DFT results

| formula | symmetry | case | method | remark | ω_max(Γ) [cm-1] | observed |
|---|---|---|---|---|---|---|
| Ga₃Zn₂Mg | #65 | - | PET-OMat-S (machine-learned potential) | without LO-TO splitting | 216 | - |
| MgIn2GeN4 | I-42m | -1% biaxial strain in the (100) plane | PET-OMAD-S (machine-learned potential) | without LO-TO splitting | 674 | - |
| SnZr₂S₂Se₄ | #156 | uniaxial strain ε = +2.4% along [11-20] | r²SCAN+D3(BJ) | without LO-TO splitting | 321 | - |
| AlNbO4 | F-43m | - | r2SCAN | without LO-TO splitting | 1042 | - |
| VRh2Ni | P4/mmm | on the lattice of TiRh2Ni | r2SCAN | doubtful; without LO-TO splitting | 229 | - |
| ZnHg₃STe₃ | #160 | (11-20) in-plane biaxial strain of -1.2% | PBEsol | without LO-TO splitting | 276 | - |
| MnP-type PtGe | - | +1.5% (100) biaxial strain, out-of-plane dimension fixed | PBEsol | without LO-TO splitting | 242 | - |
| CoRh2Pt | I-4m2 | on the lattice of RuRh2Pt | SevenNet-0 (machine-learned potential) | without LO-TO splitting | 142 | - |
| kusachiite (CuBi₂O₄) | - | - | PBEsol | not the ground state; without LO-TO splitting | 548 | CuBi2O4 (P4/ncc): highest zone-centre phonon = 589 cm⁻¹ (film, 700 nm, 295 K, Raman) |
| KRbLiAs | #216 | - | AM05 | without LO-TO splitting | 148 | - |
| InTi₅ | #189 | +1% (0001) biaxial strain, out-of-plane dimension fixed | HSE06 | without LO-TO splitting | 263 | - |
| Ir₄TiHf₃ | #44 | (100) in-plane biaxial strain of -1.5% | HSE06 | without LO-TO splitting | 254 | - |
| CdCuAs | #186 | cell parameters taken from CuZnAs | PBEsol | without LO-TO splitting | 253 | - |
| solid hydrogen peroxide (HO) | #92 | +2.4% (110) biaxial strain, out-of-plane dimension fixed | rVV10 | without LO-TO splitting | 3213 | - |
| Sn₂CuAuPd₄ | #38 | - | SevenNet-l3i5 (machine-learned potential) | without LO-TO splitting | 171 | - |
| Sc2Ga2AlAs5 | I-4m2 | - | PBEsol | without LO-TO splitting | 351 | - |
| Al₅Ag | #164 | - | PBEsol | without LO-TO splitting | 316 | - |
| Sr₆AsN | #12 | - | CHGNet 0.3.0 (machine-learned potential) | without LO-TO splitting | 196 | - |
| MoMg₃P₄ | #31 | uniaxial strain ε = +1% along [100] | HSE06 | without LO-TO splitting | 435 | - |
| Tl₂MgSeSTe₂ | #1 | - | MACE-MPA-0 (machine-learned potential) | without LO-TO splitting | 268 | - |
| ZnMoNb₂ | #123 | -2.25% strain along the [110] axis, no transverse cell relaxation | PBEsol | without LO-TO splitting | 262 | - |
| Co₃ZrB | #221 | - | HSE12s | without LO-TO splitting | 675 | - |
| HgZnSTe | I212121 | - | PBEsol | without LO-TO splitting | 294 | - |
| BaCoAsO6 | P312 | - | PBEsol | without LO-TO splitting | 692 | - |